First-principles data

Compound & Space group & Case & Method & Remark & Result & expt. \\
\hline
FeCoPd$_2$ & Pmmm, orthorhombic & - & PW91 & - & magnetic moment 1.41 μB per atom & - \\
NbRh & P4/mmm, tetragonal & - & r2SCAN & - & mean atomic volume 15.6 Å³ per atom & volume = 15.38 Å³/atom (diffraction) \\
TaSnS$_2$Se$_2$ & Pm, monoclinic & ultrathin sheet, 1-layer & r2SCAN+D3(BJ) & doubtful & E$_{vac}$ − E$_F$ 5.33 eV & - \\
α-SnO & P4/nmm & - & PBE+D3(BJ) & - & mean atomic volume 17.5 Å³ per atom & volume = 17.46 Å³/atom (diffraction) \\
CsCl-type SiRu & Pm-3m, cubic & (1 1 0)-oriented surface, film 8.2 angstroms in thickness & RPBE & - & E$_{vac}$ − E$_F$ 4.76 eV & - \\
Li8Pt8ZnGa15 & F-43m & - & PBE & - & electronic density of states near the Fermi level (within about 0.4 eV) 0.234 states/eV per atom & - \\
thorium diantimonide & P4/nmm, tetragonal & (1 0 0)-oriented surface, film 6.5 angstroms in thickness & PBEsol & - & E$_{vac}$ − E$_F$ 4.03 eV & - \\
SnBiSbTe$_4$ & R3m, rhombohedral & ultrathin sheet, 1-layer & vdW-DF-cx & - & cleavage energy 0.40 J m⁻² & - \\
PdNiGeSi & Pmn2$_1$, orthorhombic & (1 0 0)-oriented surface, film 3.4 angstroms in thickness & BLYP & - & calculated energy band gap 0.00 eV & - \\
ordered Sn$_{0.125}$Ge$_{0.125}$Si$_{0.75}$ & P-42m, tetragonal & $\mathrm{V_{Ge}}$ (q = 0), 32-atom supercell, elemental reference states & PET-OMat-S (machine-learned potential) & - & E$_f$ 2.58 eV & - \\
NbSiC$_2$ & R3m, rhombohedral & (11-20)-oriented surface, film 6.4 angstroms in thickness & PBEsol & - & average nearest-neighbor distance ⟨d$_{NN}$⟩ 1.887 Å; film thickness t from the outermost nuclear positions 4.832 Å; minimum atomic pair distance r$_{min}$ 1.801 Å & - \\
CeNi$_2$Ge$_2$ & I4/mmm, tetragonal & - & PBEsol & - & lattice parameter a 4.082 Å; c-axis lattice parameter 9.649 Å & a = 4.154, c = 9.851 Å (X-ray diffraction) \\
Li$_2$Mo$_6$P$_3$Cl$_3$ & Pm, monoclinic & - & PBE+D3(BJ) & - & enthalpy of formation -0.38 eV atom⁻¹ & - \\
Ba$_3$Al$_2$Si$_2$ & Immm, orthorhombic & - & r2SCAN+rVV10 & - & calculated energy band gap 0.00 eV & - \\
ZnPtAs$_2$ & R3m, rhombohedral & (11-20)-oriented surface, film 4.0 angstroms in thickness & PBE & - & E$_{vac}$ − E$_{VBM}$ 4.88 eV & - \\
CrFeTe$_2$ & P-3m1, trigonal & (10-10)-oriented surface, film 10.4 angstroms in thickness & PBEsol & - & calculated energy band gap 0.00 eV & - \\
calcium hexaboride & Pm-3m, cubic & - & PET-OMat-S (machine-learned potential) & - & enthalpy of formation -0.40 eV atom⁻¹ & formation enthalpy = -28.6 kcal/mol (298 K) \\
ScAg2 & I4/mmm & (001) surface, 4.5 Å film & optB88-vdW & - & γ$_{surf}$ 1.36 J m⁻² & - \\
Re & P63/mmc & neutral Re vacancy (site 1 of 2), 36-atom cell, from the pure elements & LDA & doubtful: it includes the strain energy of another functional's geometry & E$_f$ 4.40 eV & - \\
Al$_4$Ga$_8$C$_3$ & C2, monoclinic & - & PBE & - & mean Ga NN distance 2.295 Å; mean Al NN distance 2.242 Å & - \\
TaSi2 & P3112 & Hf substituting for Ta, 1 in 9 & PBEsol & - & electronic density of states near the Fermi level (within about 0.4 eV) 0.287 states/eV per atom & - \\
In$_2$AlNP$_2$ & P3m1, trigonal & (11-20)-oriented surface, film 3.8 angstroms in thickness & MACE-MPA-0 (machine-learned potential) & - & γ$_{surf}$ 0.54 J m⁻² & - \\
L12 Fe3Ga & Pm-3m & (111) surface, 8.3 Å film & PBE & - & magnetic moment 1.80 μB per atom & - \\
wurtzite Si$_{0.5}$Ge$_{0.5}$ & - & $\mathrm{Al_{Si}}$, site fraction 1/18 & r2SCAN & doubtful: it includes the strain energy of another functional's geometry & energy of substitution 0.34 eV & - \\
Mo$_3$CrN$_4$ & P-6m2, hexagonal & - & PBE & doubtful & electronic density of states near the Fermi level (within about 0.2 eV) 0.541 states/eV per atom & - \\
ordered HfGe$_{0.5}$Si$_{0.5}$O$_4$ & C2/m, monoclinic & - & MACE-MPA-0 (machine-learned potential) & - & G$_{VRH}$ 115.7 GPa; Young's modulus E in the Hill approximation 293.8 GPa; Γ-point frequency of the computational cell's topmost phonon branch 801.8 cm⁻¹; isotropic Poisson ratio (VRH) 0.270; polycrystalline P-wave velocity 6.951 km s⁻¹; transverse sound velocity v$_t$ of the polycrystalline aggregate 3.903 km s⁻¹ & - \\
rhombohedral Sb2Se3 & R-3m & sheet, 1 layer & HSE06 & - & calculated direct gap E$_g$,dir 1.225 eV & bulk Sb2Se3 (Pnma): smallest direct gap = 1.22 eV \\
Ga2NAs & R3m & Te substituting for As, 14.3% Te & PBEsol & - & electronic density of states near the Fermi level (within about 0.4 eV) 0.151 states/eV per atom & - \\
NiFe & C2/m & (100) surface, 16.2 Å film & PBEsol & - & magnetic moment 1.62 μB per atom & - \\
HfSeTe & P-6m2, hexagonal & $\mathrm{Sb_{Hf}}$ (next to 6 Se), 25% Sb doping, -0.5% biaxial strain in the (0001) plane & r2SCAN & - & electronic density of states near the Fermi level (within about 0.4 eV) 0.404 states/eV per atom & - \\
Ti$_4$CN & I-4m2, tetragonal & - & PBEsol & - & mean atomic volume 12.7 Å³ per atom & - \\
Ru3Co4 & C2/m & (100) surface, 8.2 Å film & LDA & - & electronic density of states near the Fermi level (within about 0.2 eV) 1.646 states/eV per atom & - \\